Q: What does DFT (PBEsol) give for KBaZrNbO6 (F-43m)?
A: The static dielectric constant ε0 is 117.7.

Task: estimate the DFT (PBE) result for ordered Mg0.75Zn0.25O (Pm-3m) (-1.6% biaxial strain in the (001) plane).
Answer: static dielectric constant ε0 13.5

Q: What does DFT (PBEsol) give for ordered Cs0.5K0.5Cl (Cmcm)?
A: The static dielectric constant ε0 is 8.5.

Q: What does DFT (PBEsol) give for YInAl2O6 (P-3m1) (on the lattice of ScInAl2O6)?
A: The static dielectric constant ε0 is 10.8.

Task: estimate the DFT (r2SCAN) result for LiCa3MgB3N6 (R-3m) (+3.6% biaxial strain in the (0001) plane, other dimensions held).
Answer: static dielectric constant ε0 27.9

Q: What does DFT (PBE) give for wurtzite AlN (P63mc)?
A: The static dielectric constant ε0 is 8.8.
Measurements on AlN (P63mc) find a static permittivity of 8.9 (at 1 GHz).

Q: What does DFT (r2SCAN) give for Hf3SnO8 (P-43m) (remark: doubtful: two programs disagree under PBEsol)?
A: The static dielectric constant ε0 is 35.0.
In experiments on Hf3SnO8 (alloy, Pbcn), the static permittivity is 13 (dielectric measurement).

Task: estimate the DFT (PBEsol) result for Zn3S2Se (Imm2) (-3% biaxial strain in the (010) plane).
Answer: static dielectric constant ε0 9.2

Task: estimate the DFT (PBEsol) result for ordered In0.5Al0.5P (P3m1) (on the lattice of GaAlP2).
Answer: static dielectric constant ε0 11.0

Task: estimate the DFT (PBE) result for RbKHgO2 (I4mm).
Answer: static dielectric constant ε0 7.7

Task: estimate the DFT (PBEsol) result for In2Ge2O7 (Fd-3m) (at 1.5 GPa).
Answer: static dielectric constant ε0 19.3

Q: What does PBE+D3(BJ) give for trigonal Se (P3_221) (-2% biaxial strain in the (11-20) plane) (remark: doubtful)?
A: The static dielectric constant ε0 is 26.6.
Experimentally, unstrained Se (trigonal, P3121) has a static permittivity of 8.5.

Task: estimate the DFT (PBEsol) result for 4H-SiC (P63mc) (at 9 GPa).
Answer: static dielectric constant ε0 10.4
Experimentally, SiC (4H, P63mc) has a static permittivity of 10 (298 K, undoped).

Q: What does DFT-LDA give for ordered Al0.5In0.5N (R-3m) (+2.25% uniaxial strain along [0001])?
A: The static dielectric constant ε0 is 29.7.

Task: estimate the DFT (PBE) result for anatase-type SnO2.
Answer: static dielectric constant ε0 10.0
Measurements on SnO2 (cassiterite, P42/mnm) find a static permittivity of 14 (natural mineral grains).

Task: estimate the DFT (PBE) result for orthorhombic tridymite (SiO2) (C222_1) (+2.4% uniaxial strain along [100], other dimensions held).
Answer: static dielectric constant ε0 3.9
In the lab, unstrained SiO2 (amorphous, fused quartz) shows a static permittivity of 3.9 (at 1 MHz).

Task: estimate the DFT (PBEsol) result for CdZnGa4O8 (F-43m) (at 10 GPa).
Answer: static dielectric constant ε0 10.3

Q: What does DFT (PBE) give for hieratite (K2SiF6) (-0.8% uniaxial strain along [001])?
A: The static dielectric constant ε0 is 6.0.

Q: What does DFT (r2SCAN) give for InAl2N3 (P63mc)?
A: The static dielectric constant ε0 is 9.5.

Task: estimate the DFT (PBE) result for ordered Cd0.5Zn0.5Te (P-4m2) (+0.8% uniaxial strain along [001]) (remark: doubtful).
Answer: static dielectric constant ε0 13.1

Task: estimate the DFT (r2SCAN) result for LiAgF2 (R-3m) (-3% uniaxial strain along [1-100]).
Answer: static dielectric constant ε0 8.3

Q: What does DFT (PBEsol) give for ScAl5N6 (P3m1)?
A: The static dielectric constant ε0 is 9.7.

Q: What does DFT (PBE) give for LaLuO3 (P3m1) (-0.8% uniaxial strain along [0001])?
A: The static dielectric constant ε0 is 23.3.
Experimentally, unstrained LaLuO3 (perovskite, Pnma) has a static permittivity of 22 (single crystal).

Task: estimate the DFT (r2SCAN) result for sulvanite-type Cu3TaSe4 (P-43m) (+2.4% uniaxial strain along [111]).
Answer: static dielectric constant ε0 6.8

Q: What does DFT (PBE) give for ordered Sn0.25Ge0.75O2 (Cmmm) (remark: doubtful)?
A: The static dielectric constant ε0 is 16.2.

Q: What does DFT (PBE) give for zinc-blende AlAs (F-43m) (+2.4% uniaxial strain along [001], other dimensions held)?
A: The static dielectric constant ε0 is 11.9.
Experiment gives unstrained AlAs (F-43m) a static permittivity of 10.06 (300 K, derived from the measured refractive index).

Task: estimate the DFT (PBE) result for OsPAs (Pmn2_1) (at 4 GPa) (remark: doubtful).
Answer: static dielectric constant ε0 31.2

Task: estimate the DFT (PBEsol) result for BiSbO4 (Cmmm) (+1.6% biaxial strain in the (001) plane).
Answer: static dielectric constant ε0 23.5
In experiments on unstrained BiSbO4 (C2/c), the static permittivity is 20.1 (powder, dielectric measurement at 1 MHz).

Task: estimate the DFT (PBE) result for SrMg2As2 (P-3m1).
Answer: static dielectric constant ε0 15.5

Q: What does DFT (PBEsol) give for rutile MgF2 (P42/mnm) (-3.6% biaxial strain in the (001) plane)?
A: The static dielectric constant ε0 is 5.6.
Measurements on MgF2 (P42/mnm) find a static permittivity of 5.29 (at 300 K, by the two-fluid substitution method, on a polycrystal).

Task: estimate the DFT (r2SCAN) result for AlPO4 (I-4) (-1% biaxial strain in the (001) plane).
Answer: static dielectric constant ε0 3.7
Experiment gives unstrained AlPO4 (phase not stated) a static permittivity of 3 (microwave dielectric ceramic).

Task: estimate the DFT (PBEsol) result for Cs2TiF6 (P-3m1) (-1.5% biaxial strain in the (0001) plane).
Answer: static dielectric constant ε0 8.1